{"formula": "Al2NiPtTi2", "sg": "#187", "xc": "OFR2", "cell volume per atom [Å³ per atom]": 14.4}
{"formula": "AgLiP2", "sg": "#12", "xc": "PBEsol", "cell volume per atom [Å³ per atom]": 18.2}
{"formula": "Si5CGe4", "sg": "#119", "case": "at 12 GPa", "xc": "LDA", "cell volume per atom [Å³ per atom]": 16.4}
{"formula": "FrScO2", "sg": "I-42d", "xc": "PBEsol", "cell volume per atom [Å³ per atom]": 20.9}
{"formula": "β-SiC", "case": "+0.5% biaxial strain in the (111) plane", "xc": "GFN1-xTB (tight binding)", "cell volume per atom [Å³ per atom]": 11.4, "experiment": "unstrained SiC (F-43m): volume = 10.35 Å³/atom (diffraction)"}
{"formula": "SnTi2PbSrO8", "sg": "#8", "xc": "r²SCAN", "cell volume per atom [Å³ per atom]": 14.1}
{"formula": "K2Na2PbO4", "sg": "C2/m", "xc": "HSE06", "cell volume per atom [Å³ per atom]": 16.9}
{"formula": "TaTi2CN2", "sg": "#44", "xc": "HSE06", "cell volume per atom [Å³ per atom]": 10.0}
{"formula": "Mg3ZnO4", "sg": "Pm-3m", "xc": "SCAN+rVV10", "cell volume per atom [Å³ per atom]": 9.3}
{"formula": "InAl3N2As2", "sg": "P3m1", "xc": "HSE06", "cell volume per atom [Å³ per atom]": 17.3}
{"formula": "GeSSe", "sg": "#14", "xc": "PET-OMAD-S+D3(BJ) (machine-learned potential)", "cell volume per atom [Å³ per atom]": 23.0}
{"formula": "GaBP2", "sg": "#156", "xc": "rev-vdW-DF2", "cell volume per atom [Å³ per atom]": 16.0}
{"formula": "CuO", "sg": "#131", "xc": "TM", "cell volume per atom [Å³ per atom]": 10.8, "experiment": "CuO (C2/c): volume = 10.13 Å³/atom (diffraction)"}
{"formula": "NbRu2Al", "sg": "Fm-3m", "case": "+1% uniaxial strain along [111]", "xc": "MS1", "cell volume per atom [Å³ per atom]": 14.6, "experiment": "unstrained NbRu2Al (Fm-3m): volume = 14.43 Å³/atom (diffraction)"}
{"formula": "MoTa4Ti", "sg": "#12", "case": "+1.5% uniaxial strain along [100]", "xc": "PET-OMat-S (machine-learned potential)", "cell volume per atom [Å³ per atom]": 17.7}
{"formula": "HfTiSi", "sg": "Fmmm", "xc": "PBEsol", "cell volume per atom [Å³ per atom]": 16.7}